Simulation summary

When TiHfCN [P4/mmm] (+0.5% biaxial strain in the (001) plane) is calculated with PET-OMAD-S (machine-learned potential), the atomic volume is 10.8 Å³ per atom.
We ran PBE on AgAuBi2Cd2 [R3m] (-1% biaxial strain in the (0001) plane) and found that its atomic volume is 26.3 Å³ per atom.
When SnSi2CO8 [C2] is calculated with MACE-MPA-0+D3(BJ) (machine-learned potential), the atomic volume is 11.9 Å³ per atom.
When LuO4Ta [P-4m2] (at 10 GPa) is calculated with PBE, the atomic volume is 10.8 Å³ per atom. Measurements on LuO4Ta (P2/c) at ambient pressure find a volume of 11.92 Å³/atom (diffraction).